First-principles data

L12 PtFe3, at 12 GPa
functional: MEAM (force field)
mean atomic volume: 12.0 Å3/atom
experiment: PtFe3 (Pm-3m) at ambient pressure: volume = 12.97 Å³/atom (diffraction)

orthorhombic ordered Ta0.5Nb0.5O2 (Pmmm), +1% uniaxial strain along [010]
functional: PET-OMat-S (machine-learned potential)
mean atomic volume: 12.2 Å3/atom

15R-silicon carbide, +2.4% biaxial strain in the (0001) plane
functional: PET-OMAD-S+D3(BJ) (machine-learned potential)
mean atomic volume: 10.6 Å3/atom
experiment: unstrained SiC (P3m1): volume = 10.34 Å³/atom (diffraction)

monoclinic Ta2WTi (C2/c)
functional: PET-OMAD-S (machine-learned potential)
mean atomic volume: 16.7 Å3/atom

trigonal InGa2N3 (P-3m1)
functional: PBE
mean atomic volume: 10.9 Å3/atom

rhombohedral ordered Ag2S0.5Te0.5 (R-3m)
functional: PBE
mean atomic volume: 22.8 Å3/atom

GaAl5P6 (Pm)
functional: PBEsol
mean atomic volume: 20.4 Å3/atom

monoclinic TiSi3C4 (Cm)
functional: r2SCAN
mean atomic volume: 10.3 Å3/atom

rhombohedral ordered Cd0.5Hg0.5S0.5Se0.5 (R3m)
functional: LDA
mean atomic volume: 25.6 Å3/atom

trigonal NbTaCN (P3m1), +0.5% uniaxial strain along [1-100]
functional: PET-OMAD-S (machine-learned potential)
mean atomic volume: 11.0 Å3/atom

Mg3H4O5 (P-3m1), +0.8% uniaxial strain along [1-100]
functional: MACE-MPA-0+D3(BJ) (machine-learned potential)
mean atomic volume: 8.3 Å3/atom

rhombohedral ZrGeSi2O8 (R3m)
functional: MACE-MPA-0 (machine-learned potential)
mean atomic volume: 21.5 Å3/atom

trigonal Ge2ScGaTe5 (P3m1)
functional: LDA
mean atomic volume: 25.9 Å3/atom

rhombohedral ordered Cs0.5Rb0.5Br (R-3m)
functional: RPBE
mean atomic volume: 51.7 Å3/atom

monoclinic ordered In0.25Ga0.75P (Cm), +3.6% biaxial strain in the (100) plane
functional: GFN1-xTB (tight binding)
mean atomic volume: 24.3 Å3/atom

orthorhombic BeGeCTe (I2_12_12_1), -1.6% uniaxial strain along [100]
functional: PBEsol
mean atomic volume: 16.5 Å3/atom